Computed values

Na₂ZnSn₂S₆ (space group Fdd2) was studied in HSE06, where its computed electronic band gap equals 2.9 eV. In experiments on Na2ZnSn2S6 (Fdd2), the band gap is 2.71 eV (orthorhombic).
LiSrAl₃N₄ (strontium lithium nitridoaluminate) (space group P1̄) was studied in BEEF-vdW, where its computed electronic band gap equals 3.1 eV. In experiments on it, the optical gap is 4.7 eV.
Within HSE06, Th3P4-type hafnium(IV) nitride is found to have a computed electronic band gap of 1.9 eV. As measured, it has a band gap of 2.05 eV (soft X-ray absorption and emission spectroscopy).
wurtzite-stannite Cu₂MgSiS₄ (based on the r2SCAN crystal structure) was studied in LAK, where its computed electronic band gap equals 2.5 eV. Measurements on it find an optical gap of 3.2 eV (at an unstated temperature, by diffuse reflectance).
Within r²SCAN with spin-orbit coupling, Ba₅(BO₃)₃F (space group Pnma) (based on the r2SCAN crystal structure) is found to have a computed electronic band gap of 4.6 eV. As measured, it has an optical gap of 5.3 eV (orthorhombic, Sr5(BO3)3F type, single crystal, 300 K, optical absorption).
Sr₂YNbO₆ (strontium yttrium niobate) (space group P2₁/c) was studied in r²SCAN0, where its computed electronic band gap equals 6.1 eV. As measured, it has a band gap of 3.9 eV (powder, diffuse reflectance).
SrMn₂As₂ (space group P3̄m1) was studied in B3LYP, where its computed electronic band gap equals 1.6 eV.
Ag3PO4 (space group P-43n) was studied in HSEsol, where its computed electronic band gap equals 1.7 eV.
Within r²SCANh, Bi2Mo3O12 (space group P21/c) is found to have a computed electronic band gap of 3.7 eV. Measurements on Bi2Mo3O12 (P21/c) find a band gap of 2.88 eV.
Within r²SCANh, BaAg2SnS4 (space group I222) is found to have a computed electronic band gap of 1.4 eV. Experiment gives it a band gap of 1.88 eV (orthorhombic, single crystal).
Within B3LYP, ZrSeS (space group P3m1) (remark: it relaxed far from the starting structure) is found to have a computed electronic band gap of 2.0 eV. Experiment gives ZrSeS (alloy, P-3m1) a band gap of 1.32 eV (optical absorption).
BaSnS2 (space group P21/c) was studied in vdW-DF2 (remark: it relaxed far from the starting structure), where its computed electronic band gap equals 1.6 eV. Experiment gives it a band gap of 2.4 eV (monoclinic).
1:2 ordered perovskite barium magnesium tantalate was studied in r²SCAN+D4, where its computed electronic band gap equals 3.9 eV.
Within HSE06, Na₂In₂GeS₆ (space group Cc) is found to have a computed electronic band gap of 3.4 eV. Measurements on it find a band gap of 3.17 eV (powder, 298 K, UV-vis diffuse reflectance).
monoclinic digallium triselenide (based on the r2SCAN crystal structure) was studied in mTASK, where its computed electronic band gap equals 2.5 eV. As measured, it has a band gap of 1.98 eV (β, 300 K, indirect, optical absorption).
ilmenite NiTiO3 (space group R-3) was studied in r²SCAN+rVV10, where its computed electronic band gap equals 2.4 eV.
Na₂CdGe₂S₆ (space group Cc) (based on the r2SCAN crystal structure) was studied in r²SCAN's gap plus its shift to 300 K, by r²SCAN's harmonic phonons, and in part a learned potential's expansion of a structure that it relaxed and DFT didn't, where its computed electronic band gap equals 2.3 eV.
TlAgTe₂ (space group I4̄m2) was studied in vdW-DF-cx, where its computed electronic band gap equals 0.0 eV. When TlAgTe2 (phase not stated) is measured, the band gap is 0.6 eV.
Na₆Si₃OS₈ (space group P2₁/c) (based on the r2SCAN crystal structure) was studied in mTASK, where its computed electronic band gap equals 5.6 eV. When Na6Si3OS8 (monoclinic) is measured, the band gap is 3.57 eV.
Within HSE06+D3, haydeeite (Cu₃Mg(OH)₆Cl₂) is found to have a computed electronic band gap of 3.8 eV.
Bi4Ge3O12 (space group I-43d) (on the r2SCAN structure) was studied in G0W0 from r²SCAN, where its computed electronic band gap equals 5.6 eV. Experimentally, it has a band gap of 4.1 eV (eulytite, 298 K, approximate).
Within r²SCAN+rVV10, RbInS₂ (space group C2/c) is found to have a computed electronic band gap of 2.7 eV.
Within HSE06 with spin-orbit coupling, corundum-type Mg₄Ta₂O₉ (based on the r2SCAN crystal structure) is found to have a computed electronic band gap of 5.9 eV.
Within r²SCAN+D4, BaV₂O₆·H₂O (space group P2₁2₁2₁) is found to have a computed electronic band gap of 3.5 eV.